Computed values

PdAuSn8 (C222) by PET-MAD-S 1.6 (machine-learned potential) (remark: without LO-TO splitting) => top optical phonon 141 cm-1
In4AlGaTe6, sheet by MACE-MPA-0 (machine-learned potential) => energy of formation -0.4 eV/atom
hafnium titanate (HfTiO4) (I-4m2, No. 119), +1.5% shear strain between [110] and [001] by rSCAN (remark: doubtful) => hole mass (harmonic mean over directions) 2.598 m_e
AlB2N3 (Cmcm, No. 63) by GLLB-SC => mean electron mass 0.55 m_e
In4Al2As5Sb (P1, No. 1) by PET-OMat-S+D3(BJ) (machine-learned potential) => lowest optical phonon at the zone centre (negative if imaginary) 21.21 cm⁻¹
Ru2Rh (C2/c, No. 15), +2.4% uniaxial strain along [001] by r²SCAN => volume 14 Å³/atom
Ru9Pt (P-6m2, No. 187) by SCAN => density of states within about 0.2 eV of the Fermi level 0.816 states/eV per atom
MnFeNi6 (P4/mmm, No. 123) by MACE-MPA-0 (machine-learned potential) => shear modulus (Hill average) 99.37 GPa, Young's modulus (Hill average) 255.3 GPa, elastic constant C11 289.1 GPa, elastic constant C12 150.9 GPa, elastic constant C13 153.2 GPa, elastic constant C33 282.4 GPa
PbTiN2 (P4/nmm, No. 129) by rSCAN => theoretical smallest direct gap 0.866 eV
SiGe (P-6m2), -0.5% biaxial strain in the (10-10) plane by GGA-PBE => lowest optical phonon at the zone centre (negative if imaginary) 68.64 cm⁻¹
CdHgZn3Te5 (Cc, No. 9) by GGA-PBEsol => hole mass (harmonic mean over directions) 0.129 m_e, energy relative to the Cm order with 33% unlike pairs 0.062 meV/atom
Zr2VRu3Si3 (Amm2), +4.5% uniaxial strain along [001] by SevenNet-0 (machine-learned potential) => volume 15 Å³/atom
3C-silicon carbide by PBE+D4 => energy of formation -0.3 eV/atom; vs experiment: formation enthalpy -62.7 kJ/mol (3C, 298 K)
lithium indium telluride (LiInTe2) (P3m1, No. 156), +0.75% biaxial strain in the (0001) plane by GGA-PBE => volume 35 Å³/atom
TaCr2MoN4 (Pmm2, No. 25) by GGA-PBEsol => density 9.931 g/cm³, mean distance to the nearest neighbour 2.091 Å, lattice constant a 2.785 Å, lattice constant b 5.457 Å, lattice constant c 4.807 Å, mean distance from the Ta site to its 6 nearest neighbours 2.141 Å
ScMg2Se3F (P-6m2, No. 187) by GGA-PBEsol => volume 18 Å³/atom
ZrTi2MoN4 (R3m) by GGA-PBE => energy of formation -1.3 eV/atom
MoSSe (P63mc), +1.5% biaxial strain in the (0001) plane by HSE06@PBE => theoretical band gap 1.1 eV; vs experiment: MoSSe (P3m1): optical gap 1.78 eV (film, 1 layer, 0 K, photoluminescence of the neutral exciton)
AlGaAs2 (Cm, No. 8), Cm order with 56% unlike pairs by GFN1-xTB (tight binding) => energy relative to the Cm order with 44% unlike pairs -4.259 meV/atom
VSn4S9Se (P3m1, No. 156), +2.4% biaxial strain in the (0001) plane, other dimensions held by LDA => density of states within about 0.4 eV of the Fermi level 0.229 states/eV per atom, spin polarisation near the Fermi level 70.17 %, largest spin moment on one atom 1.194 μB
ZnTiI6 (R-3, No. 148) by GGA-PBEsol => volume 32 Å³/atom
β-cobalt by LDA (VWN) => net moment 1.6 μB/atom; vs experiment: saturation moment per atom 1.745 μB (cubic, 0 K, absolute saturation)
AgFeC2O6 (R-3, No. 148) by r²SCAN (remark: not the ground state; doubtful) => hole mass (harmonic mean over directions) 1.194 m_e
Nb4C3N (Pm-3m) by GGA-PBE => density 7.854 g/cm³, mean distance to the nearest neighbour 2.234 Å, lattice constant a 4.467 Å, mean distance from the Nb site to its 6 nearest neighbours 2.234 Å